How well do first-principles methods describe AuB2 (P6/mmm)?

Lattice constant c: expt.: 3.52 Å (diffraction) | calculated: DFT (r2SCAN) 4.253 Å
Volume: expt.: 10.02 Å³/atom (diffraction) | calculated: PET-OMat-S (machine-learned potential) 10.86 Å³/atom; DFT (r2SCAN) 11.02 Å³/atom; DFT-PBEsol 10.6 Å³/atom; TM 10.56 Å³/atom; WC 10.76 Å³/atom; AM05 10.68 Å³/atom
Lattice constant a: expt.: 3.14 Å (diffraction) | calculated: DFT (r2SCAN) 2.995 Å